Compound & Space group & Theory & Remark & Result & observed \\
\hline
ordered ZnS₀.₂Se₀.₈ & R3m & DFT-PBEsol & without LO-TO splitting & top zone-centre optical mode 315 cm-1 & - \\
copper indium disulfide (CuInS₂) & R3m & PET-OMAD-S (machine-learned potential) & - & volume per atom 20.7 Å³ per atom & CuInS2 (I-42d): volume = 21.04 Å³/atom (diffraction) \\
RuPt & I41/amd & PBEsol+DMFT & - & largest lasting magnetic moment of any d shell in the paramagnetic regime 0.169 μ_B; maximum short-time (τ = 0) d-shell moment 1.607 μ_B; quasiparticle mass renormalisation 1.159 & - \\
Ti₃MoCuNi & I4/mmm & AM05 & - & density of electronic states g(E) within roughly 0.4 eV on either side of the Fermi level 1.128 states/eV per atom & - \\